First-principles data

Sr₂CeMnO₆ (P2₁/c, No. 14) by HSE => computed lowest direct bandgap 3.77 eV
Cs₃La₂BiSe₆ (C2/m, No. 12) by HSE => computed lowest direct bandgap 3.33 eV, computed energy gap including spin-orbit interaction 2.66 eV, computed spin-orbit-corrected direct band-gap energy 2.69 eV
SrInF₅ (C2/c, No. 15) by HSE => computed lowest direct bandgap 7.40 eV, computed energy gap including spin-orbit interaction 7.34 eV
Na₃Ag₃HgCl₈ (R3̄m, No. 166) by r²SCAN => computed lowest direct bandgap 2.35 eV, computed energy gap including spin-orbit interaction 2.31 eV
GaPO3S (P1) by HSE => computed lowest direct bandgap 5.32 eV, computed energy gap including spin-orbit interaction 5.16 eV
CsMgPuSe₃ (Cmcm, No. 63) by HSE => computed lowest direct bandgap 2.87 eV
NiTiO₃ (P1, No. 1) by r2SCAN+U => computed lowest direct bandgap 2.67 eV
GaTi₃VSe₈ (R3m, No. 160) by HSE => computed lowest direct bandgap 0.78 eV
KMn₂O(HPO₄)(PO₄) (P2₁/m, No. 11) by HSE => computed lowest direct bandgap 2.44 eV
FrBi₄F₁₃ (I4̄, No. 82) by HSE => computed lowest direct bandgap 6.65 eV, computed energy gap including spin-orbit interaction 5.69 eV, computed spin-orbit-corrected direct band-gap energy 5.87 eV
SrLaAsO (Pmc21) by r2SCAN+rVV10 => computed lowest direct bandgap 0.66 eV
La₂TeO₆ (P2₁2₁2₁, No. 19) by HSE => computed lowest direct bandgap 5.10 eV, computed energy gap including spin-orbit interaction 5.01 eV, computed spin-orbit-corrected direct band-gap energy 5.09 eV [experiment: band gap = 4.3 eV (powder, diffuse reflectance), optical gap = 4.3 eV (roughly, at an unstated temperature, from a diffuse-reflectance Tauc plot, on a powder)]
Ta₂Co₂AlSb (I4̄2d, No. 122) by HSE => computed lowest direct bandgap 1.37 eV, computed energy gap including spin-orbit interaction 1.31 eV, computed spin-orbit-corrected direct band-gap energy 1.31 eV
CsGaO₂ (Cmce, No. 64) by r²SCAN => computed lowest direct bandgap 3.86 eV
C5H9N2O8Tb (C2221) by HSE (remark: 4f levels left out) => computed lowest direct bandgap 6.43 eV
Cs₄Ga₅Al (C2, No. 5) by r²SCAN => computed lowest direct bandgap 0.63 eV